First-principles data

hybrid DFT (HSE06) run on Mg2La (Fd-3m), on the lattice of Mg2Y finished: theoretical E_gap = 0.0 eV [expt.: unstrained Mg2La (C15, Fd-3m): band gap 0 eV (a metal, no gap)]
DD-PBE0+SOC run on SrBO3 (P1), on the lattice of BaBO3 finished: theoretical E_gap = 7.4 eV
DD-r2SCANH run on cotunnite (PbCl2) (Pnma), at 2 GPa finished: theoretical E_gap = 5.4 eV [expt.: PbCl2 (Pnma): band gap 4.86 eV (probably a direct gap, at an unstated temperature, from optical spectra, on microcrystals embedded in NaCl)]
MS1 run on TaNb2Si2 (P4/mbm) finished: theoretical E_gap = 0.0 eV